Computed values

Within DFT-r2SCAN, alpha-tungsten monocarbide ((0001) plane strained biaxially by -1%) is found to have a volume per atom of 10.2 Å³ per atom. Experiment gives unstrained WC (P-6m2) a volume of 10.38 Å³/atom (diffraction).
tantalum(V) oxide (#139) (P = 7.5 GPa) was studied in MACE-MPA-0 (machine-learned potential), where its volume per atom equals 18.0 Å³ per atom. In experiments on Ta2O5 (Pmmm) at ambient pressure, the volume is 12.73 Å³/atom (diffraction).
Mg2Cd2CaZnSe6 (Cm) was studied in DFT-r2SCAN, where its volume per atom equals 27.9 Å³ per atom.
ordered Sc0.5Al0.5N (#8) was studied in SevenNet-0 (machine-learned potential) (remark: doubtful: it relaxed to a cell whose proportions differ from the given one's by over 8%), where its volume per atom equals 12.0 Å³ per atom.
tellurium(II) iodide (#136) was studied in DFT (LDA), where its volume per atom equals 42.2 Å³ per atom.
AgHgIn6 (#187) ((0001) plane strained biaxially by -1%) was studied in PET-MAD-S 1.6 (machine-learned potential) (remark: doubtful: it relaxed to a cell whose proportions differ from the given one's by over 8%), where its volume per atom equals 24.3 Å³ per atom.
WFe (#65) was studied in EAM (force field), where its volume per atom equals 13.8 Å³ per atom.
Within PET-OMAD-S (machine-learned potential), WC-type molybdenum mononitride is found to have a volume per atom of 9.9 Å³ per atom. In the lab, MoN (P63mc) shows a volume of 10.01 Å³/atom (diffraction).
Within DFT-PBE, ordered Sc0.5In0.25Al0.25N (#10) (under uniaxial strain of +0.75% in the [001] direction) is found to have a volume per atom of 11.2 Å³ per atom.
Within DFT-PBEsol, orthorhombic chromium monoboride ((001) plane strained biaxially by +1.6%) is found to have a volume per atom of 8.3 Å³ per atom. Measurements on unstrained CrB (Cmcm) find a volume of 8.50 Å³/atom (diffraction).
Ga2YN3 (#71) was studied in optB88-vdW, where its volume per atom equals 11.7 Å³ per atom.
Sr2Pd2In (C2/c) (+0.8% uniaxial strain along [001]) was studied in DFT-r2SCAN, where its volume per atom equals 25.7 Å³ per atom. When unstrained Sr2Pd2In (C2/c) is measured, the volume is 25.54 Å³/atom (diffraction).
Within BLYP, ordered KCl0.5Br0.5 (#166) is found to have a volume per atom of 36.6 Å³ per atom.
Within DFT-r2SCAN, AuAg2Cu2In7 (P2) (at 6 GPa) is found to have a volume per atom of 19.1 Å³ per atom.
MnFePt2 (#47) (under uniaxial strain of +1.6% in the [010] direction) was studied in MACE-MPA-0 (machine-learned potential), where its volume per atom equals 14.5 Å³ per atom.
InGaAs2 (P3m1) was studied in PET-MAD-S 1.6+D3(BJ) (machine-learned potential), where its volume per atom equals 25.2 Å³ per atom.